DFT results

HfNbSi2 [Pmmn] | MACE-MPA-0 (machine-learned potential) | lowest ω_opt(Γ) (< 0 if imaginary): -49.87 cm^-1
Zn2HfSnO6 [P21/c], +3% biaxial strain in the (010) plane | r²SCAN | theoretical lowest direct bandgap: 2.698 eV
CuMnSb [I-4m2], +2% uniaxial strain along [001] | PET-OMat-S (machine-learned potential) | mean atomic volume: 19.0 Å³ per atom
AlN, -4.5% axial strain in the [112̄0] direction | GW (G0W0@PBE) | theoretical E_gap: 5.78 eV [experimental value: unstrained AlN (P63mc): band gap 6.0 eV (direct)]
Ga₄InP₅ [R3m], under 1.5 GPa | SCAN | mean atomic volume: 20.9 Å³ per atom
tetragonal rutile O₂Sn, biaxially strained by +1% in the (001) plane | PBEsol | strain energy per atom: 1.896 meV atom⁻¹ | avg. in-plane stress (+ = tension): 2.782 GPa
Cu3NbSe3S [R3m] | RPBE | conduction-band effective mass: 1.10 m_0
MoN₂Zr [P3̄m1], using the NbMoN₂ cell parameters | LDA | average DOS within approximately ±0.2 eV of the Fermi level: 0.282 states/eV per atom
rutile (O₂Ti) | PBEsol | theoretical E_gap: 1.86 eV [experimental value: band gap 3.0 eV (rutile, bulk)]
Ca₂Ni₆P₅ [I4/mmm], -3% axial strain in the [001] direction | MACE-MPA-0 (machine-learned potential) | mean atomic volume: 13.6 Å³ per atom
As₂NbSc [P6̄m2], under 7.5 GPa | SevenNet-0+D3(BJ) (machine-learned potential) | mean atomic volume: 17.4 Å³ per atom
GeSi2 [C2/c] | PBEsol | directional harmonic mean hole mass ⟨1/m_h*⟩⁻¹: 0.196 m_0
Na₂NbO₆Ta [R3] | PBEsol (remark: without LO-TO splitting) | highest-frequency Γ mode without LO–TO splitting: 922 cm^-1
CGe₄PbSi₄ [Imm2], biaxially strained by +2% in the (001) plane | LDA | mean atomic volume: 20.0 Å³ per atom
NaAuSe [P63/mmc] | PBEsol | E_f: -0.52 eV/atom
AsB [P6₃/mmc], biaxially strained by +0.5% in the (0001) plane | rev-vdW-DF2 (remark: without LO-TO splitting) | highest-frequency Γ mode without LO–TO splitting: 797 cm^-1 [experimental value: unstrained AsB (zinc blende, F-43m): highest zone-centre phonon 698 cm⁻¹ (single crystal, 294 K, Raman spectroscopy)]
RhRu [C2], under 12 GPa | LAK | theoretical E_gap: 0.00 eV
H2SeO4 [P212121], -0.5% uniaxial strain along [010] | r2SCAN+D3(BJ) | conduction-band effective mass: 0.62 m_0
K₆O₇Si₂ [P2₁/c], ε_biax = +4.5% in the (100) plane, all other strains zero | vdW-DF2 | theoretical E_gap: 3.02 eV
Bi₂SnSr [I4/mmm], +0.8% axial strain in the [110] direction | PET-OMAD-S (machine-learned potential) | strain energy per atom: 0.278 meV atom⁻¹ | axial stress under uniaxial loading (tensile positive): 0.371 GPa
Ru5Pt [P-6m2] | PET-OMat-S (machine-learned potential) | E_f: 0.01 eV/atom
AuPtSn₈ [C222] | r²SCAN | mean atomic volume: 24.8 Å³ per atom
CrN₃NbZr [I4mm] | PBE (remark: not the ground state) | average DOS within approximately ±0.2 eV of the Fermi level: 0.386 states/eV per atom | spin polarization near the Fermi level: -3.62 %
N₃NbTiV [Imm2] | TPSS | mean atomic volume: 9.9 Å³ per atom